Computed values

At the SevenNet-0 (machine-learned potential) level, a β-GaAlO3(100) slab (11.8 Å film) shows a surface energy of 0.43 J/m2.

At the MACE-MPA-0 (machine-learned potential) level, MgSc2Ga2 (P4/mbm, no. 127) shows a volume of 20.1 Å³/atom. In the lab, MgSc2Ga2 (P4/mbm) shows a volume of 20.07 Å³/atom (293 K, diffraction).

According to PET-OMat-S (machine-learned potential), Mg3Hg3Se5S (Cm, no. 8) has a bulk modulus of 44 GPa.

At the PBE level, a sheet of Bi2Te3 (R-3m) (1 layer) shows an ionization potential of 5.35 eV. Experimentally, Bi2Te3 (R-3m) has an ionisation energy of 5.3 eV (photoemission threshold).

At the r2SCAN level, the neutral Ta self-interstitial (Ta_i) in TaNbC (P3m1, no. 156) (27-atom cell, from the pure elements) shows a formation energy of 8.53 eV.

According to PBEsol, MgCd2ZnO4 (P3m1) has an elastic constant C44 of 19.47 GPa.

At the PBEsol level, the (110) surface of rock-salt LuS (Fm-3m) (5.6 Å film) shows a surface energy of 1.22 J/m2.

At the r2SCAN+SOC level, a Zr2CN(110) slab (P4/mmm, no. 123) (9.2 Å film) shows a calculated band gap of 0.00 eV.

According to revTPSS, a neutral Ta vacancy defect (Vac_Ta) (site 1 of 2) in ordered TaW0.5Mo0.5C2 (Amm2, no. 38) (24-atom cell) has a density of states within about 0.4 eV of the Fermi level of 0.417 states/eV per atom.

At the WC level, Mg2Cd2STe3 (Pmm2) shows a calculated widest gap near the Fermi level of 1.001 eV and a calculated gap between filled and empty levels of 1.001 eV.

At the r2SCAN level, the (100) surface of Si3C2Ge (I-4m2) (8.1 Å film) (remark: doubtful) shows a work function of 4.52 eV.

According to r2SCAN+rVV10, IrPd2NiGe2 (P-4m2, no. 115) has a density of states within about 0.2 eV of the Fermi level of 0.337 states/eV per atom.

According to HSE06, an atomically thin sheet of Sn2GeSe6 (C2/m, no. 12) (3 layers) has a calculated band gap of 0.93 eV.

According to optB88-vdW, a PtSb2(10-10) slab (P-3m1, no. 164) (3.5 Å film) has a work function of 4.93 eV.

According to r2SCAN+D3(BJ), Bi substituting for Ge (next to 3 Ge and 1 Sn) in SnGeSi (P3m1) (1 in 8) has a density of states within about 0.4 eV of the Fermi level of 0.127 states/eV per atom.

According to LDA, a neutral interstitial Ar atom (Ar_i) in kesterite-type Cu2ZnGeTe4 (under +0.8% of biaxial strain in the (001) plane, 40-atom cell, from the pure elements) (remark: doubtful: it includes the strain energy of another functional's geometry) has a formation energy of 2.74 eV.